Computed values

N12 gives Ni5SnS2 (space group I4/mmm) (on the lattice of Ni5GeS2) a density of states within about 0.2 eV of the Fermi energy of 0.578 states/eV per atom.
HSE06+D3(BJ) predicts that Sn₂NbSe₂Te₄ (space group No. 156) has a theoretical E_g of 0.00 eV.
hybrid DFT (HSE06) gives KCu₄S₃ (space group No. 123) (-1% (001) biaxial strain) a theoretical E_g of 0.00 eV. Measurements on unstrained KCu4S3 (P4/mmm) find a band gap of 0 eV (metallic, no gap).
DFT (r2SCAN) gives TaMn₂Ga (space group No. 123) (+1.2% (001) biaxial strain) (remark: doubtful: it relaxed to a cell whose proportions differ from the given one's by over 8%) a theoretical E_g of 0.00 eV.